Calculated properties

When LiBaSb (P63/mmc) is calculated with DFT-r2SCAN, the average volume per atom is 32.2 Å³ per atom. As measured, it has a volume of 31.22 Å³/atom (293 K, diffraction).